Calculated properties

1. NaLiBi2Se4 [P4mm, tetragonal]: PBEsol volume 25.5 Å³/atom
2. Ni2AgCu3F12 [Cmmm, orthorhombic]: PBE+U volume 12.4 Å³/atom
3. Ni3Zn2Al [P4/mmm, tetragonal], -1.2% uniaxial strain along [110]: PET-OMAD-S (machine-learned potential) volume 11.6 Å³/atom
4. MnFe2 [Fmmm, orthorhombic]: AM05 volume 10.7 Å³/atom
5. GaAlNP [Cm, monoclinic]: LDA volume 14.8 Å³/atom
6. thenardite (Na2SO4) [Fddd, orthorhombic]: LDA volume 11.9 Å³/atom; vs experiment: volume 12.67 Å³/atom (diffraction)
7. NbMoAs2 [P-6m2, hexagonal]: PBEsol volume 16.3 Å³/atom
8. ScLuAl2O6 [I-42m]: PBEsol volume 9.6 Å³/atom
9. Ge3C5 [Cm, monoclinic]: optB88-vdW volume 13.2 Å³/atom
10. HfNb3O8 [Immm, orthorhombic]: PBEsol volume 11.9 Å³/atom
11. Se [C2/m]: r2SCAN+rVV10 volume 22.5 Å³/atom; vs experiment: Se (P21/c): volume 29.81 Å³/atom (299 K, diffraction)
12. Cr [Im-3m]: CHGNet 0.3.0 (machine-learned potential) volume 11.7 Å³/atom; vs experiment: volume 11.99 Å³/atom (diffraction)
13. ZrNb3Mo2C3 [P3m1, trigonal]: r2SCAN volume 13.9 Å³/atom
14. YLuO3 [P3m1, trigonal]: r2SCAN volume 13.2 Å³/atom
15. Ga2OTeI2 [Pmm2, orthorhombic]: r2SCAN+rVV10 volume 25.3 Å³/atom
16. IrCoSi2 [P21]: r2SCAN volume 12.0 Å³/atom